{"compound": "AgAsSnS4", "space_group": "No. 74", "method": "DFT-r2SCAN", "average volume per atom [Å3/atom]": 22.2}
{"compound": "HfTaSnSe6", "space_group": "No. 156", "method": "r²SCAN+D3(BJ)", "average volume per atom [Å3/atom]": 24.5}
{"compound": "ordered Zr0.5Hf0.5Zn2", "space_group": "No. 216", "method": "DFT (LDA)", "average volume per atom [Å3/atom]": 15.4}
{"compound": "HfVGa", "space_group": "No. 74", "method": "DFT-PBEsol", "average volume per atom [Å3/atom]": 16.0}
{"compound": "SrAuO2", "space_group": "No. 166", "method": "DFT-PBEsol", "average volume per atom [Å3/atom]": 19.5}
{"compound": "TaW2MoP4", "space_group": "No. 38", "method": "PET-MAD-S 1.6 (machine-learned potential)", "average volume per atom [Å3/atom]": 14.8}
{"compound": "Ca3MgRh4N4", "space_group": "I4/mmm", "method": "SevenNet-l3i5 (machine-learned potential)", "average volume per atom [Å3/atom]": 15.2}
{"compound": "CuF3", "space_group": "No. 167", "system": "-1.2% biaxial strain in the (10-10) plane", "method": "WC", "average volume per atom [Å3/atom]": 10.9}
{"compound": "Ti2Ru4IrAl3", "space_group": "No. 99", "method": "DFT-r2SCAN", "average volume per atom [Å3/atom]": 13.8}
{"compound": "LaIrSiO", "space_group": "No. 129", "method": "OFR2", "average volume per atom [Å3/atom]": 16.3}
{"compound": "fluorite-type PtSn2", "space_group": "Fm-3m", "method": "DFT-HSE06", "average volume per atom [Å3/atom]": 22.4, "measured": "volume = 22.25 Å³/atom (diffraction)"}
{"compound": "HfAuZn2", "space_group": "No. 216", "method": "DFT-PBEsol", "average volume per atom [Å3/atom]": 16.3}
{"compound": "VAu", "space_group": "P4/mmm", "method": "DFT-HSE06", "average volume per atom [Å3/atom]": 15.2}
{"compound": "GeO2", "space_group": "No. 14", "method": "DFT-PBEsol", "average volume per atom [Å3/atom]": 15.2, "measured": "GeO2 (P42/mnm): volume = 9.22 Å³/atom (diffraction)"}
{"compound": "PdCuSn4", "space_group": "P4/mmm", "method": "DFT-HSE06", "average volume per atom [Å3/atom]": 22.5}
{"compound": "CsZn2", "space_group": "No. 74", "method": "DFT (LDA)", "average volume per atom [Å3/atom]": 33.5}
{"compound": "Ba2AuCu", "space_group": "No. 160", "system": "+1.2% uniaxial strain along [1-100]", "method": "DFT-PBEsol", "average volume per atom [Å3/atom]": 36.2}
{"compound": "ilmenite-type ZnSiO3", "method": "DFT-HSE06", "average volume per atom [Å3/atom]": 9.0, "measured": "ZnSiO3 (C2/c): volume = 11.05 Å³/atom (diffraction)"}
{"compound": "LiIrSe2", "space_group": "R-3m", "method": "r²SCAN+D3(BJ)", "average volume per atom [Å3/atom]": 18.1}
{"compound": "Hg4CdSeTe4", "space_group": "No. 160", "method": "PET-OMat-S+D3(BJ) (machine-learned potential)", "average volume per atom [Å3/atom]": 34.0}
{"compound": "Hf2RuCu", "space_group": "Fm-3m", "system": "-0.8% uniaxial strain along [110]", "method": "PET-OMAD-S (machine-learned potential)", "average volume per atom [Å3/atom]": 16.6}
{"compound": "HfAuCuZn", "space_group": "F-43m", "method": "DFT-HSE06", "average volume per atom [Å3/atom]": 16.3}
{"compound": "Cr2Mn3Al", "space_group": "No. 123", "system": "+1.5% biaxial strain in the (001) plane", "method": "revTPSS", "average volume per atom [Å3/atom]": 11.3}
{"compound": "RhPd3", "space_group": "I4/mmm", "method": "DFT-PBEsol", "average volume per atom [Å3/atom]": 14.3}